* Li6AsBi (space group P-6m2): PBEsol bulk modulus K 31 GPa
* MgV2B6 (space group P6/mmm): PET-MAD-S 1.6 (machine-learned potential) bulk modulus K 179 GPa
* Ba4Hg2AsP3 (space group P1), P1 order with 44% unlike pairs: MACE-MPA-0 (machine-learned potential) bulk modulus K 36 GPa
* CuAgAs2N4 (space group I-4): MACE-MPA-0 (machine-learned potential) bulk modulus K 110 GPa
* ZrPtSi (space group P6_3mc): PET-OMat-S (machine-learned potential) bulk modulus K 159 GPa
* Ag2In2S3Te (space group C2): PET-OMat-S (machine-learned potential) bulk modulus K 46 GPa
* Ir5InAl4 (space group P4/mmm): r2SCAN bulk modulus K 233 GPa
* MgPd2Ga (space group Fm-3m): PET-OMat-S (machine-learned potential) bulk modulus K 116 GPa
* TaWB (space group P4/mbm): r2SCAN bulk modulus K 294 GPa
* RhNiCu3Al5 (space group P4mm): PBEsol bulk modulus K 153 GPa
* LiNiGa6 (space group P4/mmm): HSE06 bulk modulus K 68 GPa
* AuAlGeSe4 (space group I-4): HSE06 bulk modulus K 38 GPa
* Hf5C4N (space group R-3m): r2SCAN bulk modulus K 250 GPa
* RbTlZn2Sb2 (space group P-3m1): PBEsol bulk modulus K 31 GPa
* LaNbO4 (space group I4_1/amd): r2SCAN bulk modulus K 118 GPa [measured: LaNbO4 (C2/c): bulk modulus = 111 GPa]
* MnRh2Sb (space group I4/mmm): r2SCAN bulk modulus K 183 GPa
* Mn3Co4 (space group I4mm): MEAM (force field) bulk modulus K 175 GPa
* Pb7SnSe8 (space group Fm-3m): MACE-MPA-0 (machine-learned potential) bulk modulus K 44 GPa
* NiIn2AlO6 (space group R3): CHGNet 0.3.0 (machine-learned potential) bulk modulus K 112 GPa
* Mn2Ru4SiGe (space group P4/mmm): PBEsol bulk modulus K 265 GPa
* MoCoPt6 (space group P4/mmm): MACE-MPA-0 (machine-learned potential) (remark: not the ground state) bulk modulus K 259 GPa
* La3S4 (space group I-43d): PBEsol bulk modulus K 85 GPa [measured: bulk modulus = 71.3 GPa (experimental value quoted in Table 1)]
* TaVCo (space group P4/nbm): PBEsol bulk modulus K 230 GPa
* Ge7Si (space group P-43m): MACE-MPA-0 (machine-learned potential) bulk modulus K 75 GPa